W3Se2Te4 [P3m1], -0.8% uniaxial strain along [1-100] by r2SCAN+rVV10 -> me* 0.43 mₑ
Mg2Sc6O [Fm-3m], -3.6% biaxial strain in the (001) plane by PBEsol -> volume 19.4 Å³/atom
Sc3As2S [No. 194] by SCAN+rVV10 -> D(E) averaged from about 0.4 eV below to about 0.4 eV above EF 0.329 states/eV per atom
Co3Cu3Al2 [No. 38], +1.5% (001) biaxial strain by MACE-MPA-0 (machine-learned potential) -> strain energy 3.833 meV/atom, avg. in-plane stress (+ = tension) 3.376 GPa
SrYF5 [P4/mmm], on the lattice of SrLaF5 by HSE06 -> calculated lowest direct band-gap energy E_dir 8.102 eV
Ta2NbGe3C6 [No. 156] by PBEsol -> D(E) averaged from about 0.4 eV below to about 0.4 eV above EF 0.341 states/eV per atom, Hill shear modulus 72.63 GPa, VRH Young's modulus 193.3 GPa, second-order elastic constant C11 343.0 GPa, second-order elastic constant C12 109.1 GPa, second-order elastic constant C13 111.3 GPa
Fe2Mn [No. 164] by MACE-MPA-0 (machine-learned potential) -> volume 11.1 Å³/atom
C10H4Br2N4S4 [No. 14], at 1 GPa by rVV10 -> volume 14.1 Å³/atom; vs experiment: C10H4Br2N4S4 (P21/c) at ambient pressure: volume = 15.41 Å³/atom (296 K, diffraction)
HfTi3C3Si [No. 160] by MACE-MPA-0 (machine-learned potential) (remark: without LO-TO splitting) -> highest optical phonon frequency at Γ 667 1/cm
Mo2Al3 [No. 139], at 6 GPa by LDA -> D(E) averaged from about 0.2 eV below to about 0.2 eV above EF 0.533 states/eV per atom
MnNi3Co3Pt [No. 99] by PET-OMat-S (machine-learned potential) -> volume 11.8 Å³/atom
ScInS2 [R3m], at 2 GPa by r2SCAN -> volume 21.9 Å³/atom
FeCo2Sn [No. 123] by SevenNet-0 (machine-learned potential) (remark: doubtful: it relaxed to a cell whose proportions differ from the given one's by over 8%) -> Hill shear modulus 57.52 GPa, VRH Young's modulus 155.1 GPa, second-order elastic constant C11 232.4 GPa, second-order elastic constant C12 118.1 GPa, second-order elastic constant C13 153.5 GPa, second-order elastic constant C33 226.2 GPa
PdSi2 [No. 58] by OFR2 -> ΔEf -0.22 eV/atom
Mn3As [No. 63] by r2SCAN (remark: not the ground state) -> magnetic moment per atom 2.84 Bohr magnetons per atom
ordered W0.75Mo0.25O3 [No. 107], uniaxial strain ε = +1.2% along [100] by HSE06 -> strong-absorption edge at α = 10 × 10⁴ cm⁻¹ 2.611 eV, power reflection coefficient at 589 nm 18.36 %, optical constant n at 589 nm 2.499, optical constant n at 193 nm 2.096, Im(ñ) at 193 nm 1.436
FePt4Zn [No. 123], -1.5% (001) biaxial strain by PET-OMat-S (machine-learned potential) -> volume 14.6 Å³/atom
CaTaNbIr3 [No. 139] by PBEsol -> mass per unit volume 14.67 g/cm^3, ⟨dNN⟩ 2.740 angstrom, cell length a 4.217 angstrom, lattice constant c 22.68 angstrom, mean radius of the first coordination shell around the iridium site 2.849 angstrom
ordered CuIn0.5Al0.5Se2 [No. 39] by rev-vdW-DF2 -> calculated energy gap 0.00 eV
Li4UO5 [No. 87] by SevenNet-0+D3(BJ) (machine-learned potential) -> ΔEf -2.65 eV/atom; vs experiment: formation enthalpy = -2639.4 kJ/mol (298.15 K, solution calorimetry)
Ta5Rh [No. 12] by MACE-MPA-0 (machine-learned potential) -> lowest Γ-point phonon frequency excluding acoustic modes (imaginary reported as negative) 96.58 1/cm
FeCo2Ga [Fm-3m] by r2SCAN -> second-order elastic constant C12 161.6 GPa, second-order elastic constant C44 152.4 GPa, largest on-site spin moment 2.960 Bohr magnetons, VRH Poisson's ratio 0.278, aggregate compressional wave velocity VP 6.208 km/s, shear sound speed (polycrystalline) 3.442 km/s
CsLuZnF6 [No. 149] by optB88-vdW -> bulk modulus B 38 GPa
Na6CdS4 [No. 186] by HSE06 (remark: doubtful: it includes the strain energy of another functional's geometry) -> ΔEf -1.09 eV/atom